Simulation summary

Mo$_2$WTaSi$_8$ in Pmmm, orthorhombic was studied in optB88-vdW, where its electronic DOS in a window of about ±0.4 eV centered on the Fermi energy equals 0.227 states/eV per atom.
Within GGA-PBEsol, NiRuBaGe$_2$ in I$\bar{4}$m2, tetragonal is found to have a softest optical mode frequency at q = 0 (negative if unstable) of 99.59 1/cm, a ρ$_{ph}$(300 K) in the ab plane of 37.63 μΩ-cm, a phonon resistivity ρ$_{ph}$ parallel to c at T = 300 K of 18.80 μΩ-cm, a λ$_e$-ph of 0.222 and an electronic mean free path at T = 300 K of 9.806 nm.
Within HSE06, YZrZn2 in Fm-3m is found to have an electronic DOS in a window of about ±0.2 eV centered on the Fermi energy of 0.638 states/eV per atom, an average electron speed at the Fermi level of 3.583 10⁵ m/s, an isotropic shear modulus μ (Hill approximation) of 44.84 GPa, an E$_{Hill}$ of 113.9 GPa, a single-crystal elastic constant C11 of 118.0 GPa and a single-crystal elastic constant C12 of 64.83 GPa.
Within GGA-PBEsol, FeB$_2$ (iron diboride) in R$\bar{3}$m, rhombohedral is found to have a softest optical mode frequency at q = 0 (negative if unstable) of 248.5 1/cm.
Within PET-OMat-S (machine-learned potential), Pd$_2$LaBaP$_2$ in P$\bar{3}$m1, trigonal is found to have an isotropic shear modulus μ (Hill approximation) of 28.43 GPa, an E$_{Hill}$ of 76.00 GPa, a single-crystal elastic constant C11 of 131.1 GPa, a single-crystal elastic constant C12 of 79.27 GPa, a single-crystal elastic constant C13 of 47.27 GPa and a single-crystal elastic constant C33 of 103.1 GPa.
Within r²SCAN, Ga$_8$PdNi$_3$ in Pm$\bar{3}$m, cubic is found to have a softest optical mode frequency at q = 0 (negative if unstable) of 103.0 1/cm.
VW$_2$HfC$_4$ in I4/mmm, tetragonal was studied in GGA-PBEsol (remark: without LO-TO splitting), where its highest-frequency Γ mode without LO–TO splitting equals 711 1/cm.
Bi$_2$PS in R$\bar{3}$m, rhombohedral was studied in PET-MAD-S 1.6 (machine-learned potential) (remark: doubtful: it relaxed to a cell whose proportions differ from the given one's by over 8%), where its softest optical mode frequency at q = 0 (negative if unstable) equals 61.28 1/cm.
Within GGA-PBEsol, Pd$_4$Nb in I4/m, tetragonal is found to have a V/N of 14.9 Å3/atom.
CuLuOS in R$\bar{3}$m, rhombohedral was studied in r²SCAN, where its m$_e$* equals 0.32 mₑ.
Within SevenNet-0 (machine-learned potential), Rh$_3$BaB$_2$ in P6/mmm, hexagonal (-1% (0001) biaxial strain) is found to have a ΔE vs. the undeformed cell of 1.753 meV atom⁻¹ and an average in-plane normal stress (+ tensile, − compressive) of -1.962 GPa.
Within AM05, Al$_2$GaN$_3$ in P6$_3$mc, hexagonal (+1% (0001) biaxial strain) is found to have a calculated min. direct gap of 3.104 eV. Measurements on Al2GaN3 (alloy, P63mc) find a band gap of 4.87 eV (film, optical transmittance and reflectance).
Al$_2$RuRh in Fm$\bar{3}$m, cubic was studied in PET-OMAD-S (machine-learned potential), where its isotropic shear modulus μ (Hill approximation) equals 114.4 GPa, its E$_{Hill}$ equals 287.7 GPa, its single-crystal elastic constant C11 equals 343.2 GPa, its single-crystal elastic constant C12 equals 124.6 GPa, its single-crystal elastic constant C44 equals 118.0 GPa and its Hill-averaged Poisson ratio equals 0.257.
CoCuS$_2$ in P2$_1$/m, monoclinic was studied in PET-OMat-S+D3(BJ) (machine-learned potential), where its V/N equals 15.5 Å3/atom.
Within r²SCAN, FeMnB$_2$ in Amm2, orthorhombic ((001) in-plane biaxial strain of +4.5%, no out-of-plane cell relaxation) is found to have an electronic DOS in a window of about ±0.2 eV centered on the Fermi energy of 0.303 states/eV per atom, an average electron speed at the Fermi level of 4.212 10⁵ m/s, a near-E$_F$ spin polarization of -8.35 %, a maximum site-projected spin moment of 2.777 Bohr magnetons, a ΔE vs. the undeformed cell of 56.19 meV atom⁻¹ and an average in-plane normal stress (+ tensile, − compressive) of 21.92 GPa.
GeTiO$_4$ in Cmmm, orthorhombic was studied in r2SCAN+rVV10, where its V/N equals 9.9 Å3/atom.
Within r²SCAN, AlBNP in Pmm2, orthorhombic (-2% (010) biaxial strain) is found to have a softest optical mode frequency at q = 0 (negative if unstable) of 278.6 1/cm.
AgAuZr$_6$ in Pm$\bar{3}$, cubic was studied in MACE-MPA-0 (machine-learned potential), where its V/N equals 20.8 Å3/atom.
Within r²SCAN, PtZnTi$_4$ in Cmmm, orthorhombic is found to have a V/N of 15.9 Å3/atom.
CaAl$_2$S$_4$ (calcium thioaluminate) in I422, tetragonal was studied in SG4, where its m$_e$* equals 0.47 mₑ.
Within optPBE-vdW, BeCsBr$_3$ in C2/m, monoclinic is found to have a m$_e$* of 0.34 mₑ.
Within GGA-PBEsol, BiTlK$_2$I$_4$Br$_2$ in P1, triclinic is found to have a polycrystalline transverse sound velocity of 0.923 km/s and a Debye temperature from elastic wave velocities of 88.38 K.
HgZn2In2O6 in R3m was studied in GGA-PBEsol, where its ΔE$_f$ equals -1.24 eV per atom.
W$_3$V$_2$N$_5$ in P$\bar{6}$m2, hexagonal was studied in HSE06 (remark: doubtful: it includes the strain energy of another functional's geometry), where its ΔE$_f$ equals -0.58 eV per atom.